We ran r2SCANh on CsCl-type TmCd and found that its aggregate shear modulus is 35.6 GPa, its tensile modulus (isotropic) is 90.9 GPa, its Poisson's ratio (polycrystalline average) is 0.275, its c11 is 92.1 GPa, its c12 is 54.9 GPa and its c13 is 54.9 GPa.

We ran RPBE on scacchite (manganous chloride) and found that its calculated E_gap is 2.50 eV.

When monazite europium orthophosphate is calculated with HSEsol, the mean atomic volume is 11.5 Å³ per atom. In experiments on it, the volume is 11.73 Å³/atom (diffraction).

We ran MS2 on rutile-type chromium(IV) oxide and found that its net spin moment is 0.67 μB/atom. When it is measured, the saturation moment per atom is 0.667 μB (rutile).

When Ruddlesden-Popper Ba3Zr2S7 (P4_2/mnm, No. 136) is calculated with RPBE, the mean atomic volume is 27.9 Å³ per atom. Experimentally, it has a volume of 26.32 Å³/atom (153 K, diffraction).

We ran HSEsol on hexagonal vanadium diboride and found that its lattice parameter a is 2.965 Å and its lattice parameter c is 2.955 Å. In the lab, VB2 (P6/mmm) shows a = 3.006, c = 3.056 Å.

When monoclinic tungstia (P2_1/c, No. 14) (geometry: r2SCAN) is calculated with an optimally tuned hybrid with spin-orbit coupling, the calculated smallest direct band-gap energy Eg,dir is 3.21 eV. In the lab, it shows a smallest direct gap of 3.5 eV (direct optical gap, photoelectrochemical).

We ran HSE06+D3 on dipotassium tetraborate (P-1, No. 2) and found that its calculated smallest direct band-gap energy Eg,dir is 6.80 eV.

We ran HSE06+D3 on alpha-quartz-type GaAsO4 (P3121) and found that its calculated E_gap is 5.52 eV.

We ran rev-vdW-DF2 on Cu2NiSn intermetallic (Fm-3m, No. 225) and found that its lattice parameter a is 6.040 Å. As measured, Cu2NiSn (Fm-3m) has a = 5.964 Å (diffraction).

We ran MS2 on magnesium chromite (Fd-3m, No. 227) and found that its mean atomic volume is 10.3 Å³ per atom. Experiment gives MgCr2O4 (Fd-3m) a volume of 10.32 Å³/atom (293 K, diffraction).

When γ(H)-Bi2MoO6 is calculated with r2SCAN+rVV10, the mean atomic volume is 14.8 Å³ per atom. When Bi2MoO6 (Pca21) is measured, the volume is 13.64 Å³/atom (diffraction).